According to PBE, Co2CrS6 in Pnnm has a largest atomic moment of 1.12 μB, a magnetisation of 0.00 T and a size of the spin polarisation at Fermi level of 79 %.
According to r2SCAN, MnIr in Pnma has a net magnetic moment of 0.00 μB/atom.
According to PBE, La2ZrO5 in C2/m has a formation energy of -3.45 eV/atom.
According to r2SCAN, TlCrO3 in Pnma has a formation energy of -1.59 eV/atom.
According to r2SCAN, LiEu2Cd in I4/mmm has a net magnetic moment of 0.00 μB/atom.
At the r2SCAN level, Li3BO3 in Cc shows a net magnetic moment of 0.00 μB/atom.
At the r2SCAN+rVV10 level, LaPdSi3 in I4mm shows a density of 6.00 g/cm³, an energy above competing phases of -3 meV/atom, a cohesive energy of 5.37 eV/atom and a states at Fermi level of 0.25 per eV per atom.
At the r2SCAN level, ScCuAl2 in Cmcm shows a formation energy of -0.48 eV/atom.
At the r2SCAN+rVV10 level, NH4MnF3 in P-43m shows a largest atomic moment of 4.19 μB, a magnetisation of 0.00 T and a lead of parallel spins over the best other order of -50 meV per magnetic atom.
According to DD-r2SCANH with spin-orbit coupling, GaBr2 in Pnna has an excess of the least direct gap over the band gap by DD-r2SCANH of 0.02 eV.
According to PBE, PaCo2Be2 in I4/mmm has a volume of 12.7 Å³/atom.
According to r2SCAN+U, CoCrVO5 in C2/c has a volume of 11.8 Å³/atom.
At the r2SCAN with spin-orbit coupling in second variation level, BaMgMnBi2 in P3m1 shows an orbital moment of the most magnetic atom in r2SCAN of 0.060 μB.
According to r2SCAN+rVV10, KTcF6 in P42/mcm (remark: the magnetic order is undecided) has a largest atomic moment of 1.07 μB, a magnetisation of 0.00 T and a lead of parallel spins over the best other order of -1 meV per magnetic atom.
According to r2SCAN+rVV10, SrInGaAs2 in P-3m1 has a volume of 26.1 Å³/atom.
According to r2SCAN+U, K3NiCl5 in P63/mcm (remark: the magnetic order is undecided) has a largest atomic moment of 1.70 μB, a magnetisation of 0.10 T and a lead of parallel spins over the best other order of 0.0 meV per magnetic atom.
At the HSE06 level, spinel Co2TiO4 in Fd-3m shows a largest atomic moment of 2.63 μB, a magnetisation of 0.94 T and a lead of parallel spins over the best other order of 6 meV per magnetic atom. Measurements on Co2TiO4 (alloy, Fd-3m) find an ordered moment of 2.11 μB (for Co, 1.6 K, neutron powder diffraction).
According to r2SCAN, Ce2Co2Zn in Cmce (remark: the magnetic order is undecided) has a largest atomic moment of 0.31 μB, a magnetisation of 0.10 T, a size of the spin polarisation at Fermi level of 54 % and a lead of parallel spins over the best other order of 1 meV per magnetic atom.
According to PBE, Sr3SnS in Pnma has a volume of 34.2 Å³/atom.
At the r2SCAN level, LiZnBO3 in Cc shows a formation energy of -2.25 eV/atom.
At the r2SCAN+rVV10 level, SrSnF4 in P4/nmm shows a step in the vacuum level across a free layer of 0.00 eV.
At the r2SCAN level, BaAl2O4 in I-4 shows a formation energy of -3.29 eV/atom. In the lab, BaAl2O4 (P63) shows a formation enthalpy of -2326 kJ/mol.
According to r2SCAN+rVV10, Tl3TiTe5 in P63/mcm (remark: the magnetic order is undecided) has a net magnetic moment of 0.11 μB/atom.
According to a learned potential, on a structure that the potential relaxed and DFT didn't, Hg2HfF8 in Cc has a volume by a learned potential, on a structure that it relaxed and DFT didn't of 12.15 Å³ per atom, a formation energy by a learned potential, on a structure that it relaxed and DFT didn't of -2.656 eV per atom and an energy above rivals by a learned potential, on a structure that it relaxed and DFT didn't of 21 meV per atom.
At the r2SCAN level, CsCuF3 in Pbcn shows a computed band gap of 1.65 eV.
At the r2SCAN level, Y2FeAl4Ge2 in I4/mmm shows a volume of 18.6 Å³/atom.
According to r2SCAN, LaMn2SiC in Cmcm has a density of 6.00 g/cm³, an energy above competing phases of 41 meV/atom, a cohesive energy of 4.93 eV/atom and a states at Fermi level of 0.40 per eV per atom.
At the r2SCAN+U level, Mn2FeO6 in P2 (remark: the magnetic order is undecided) shows a net magnetic moment of 0.11 μB/atom.
At the r2SCAN+U level, BaPbV2O6 in Pmm2 shows a shear modulus of 42.2 GPa and a Young's modulus of 104 GPa.
At the r2SCAN+rVV10 level, B1 AgCl shows a density of 5.72 g/cm³, an energy above competing phases of -49 meV/atom and a cohesive energy of 2.91 eV/atom. In experiments on AgCl (Fm-3m), the density is 5.56 g/cm³ (single crystal, 293 K) and the cohesive energy is 127 kcal/mol, or 2.75 eV per atom.
At the r2SCAN level, EuNiAl4 in Pmma shows a largest atomic moment of 6.77 μB, a magnetisation of 0.78 T, a size of the spin polarisation at Fermi level of 54 % and a lead of parallel spins over the best other order of 3 meV per magnetic atom.
According to r2SCAN+rVV10, HgHfCl6 in R-3 has a computed band gap of 2.59 eV.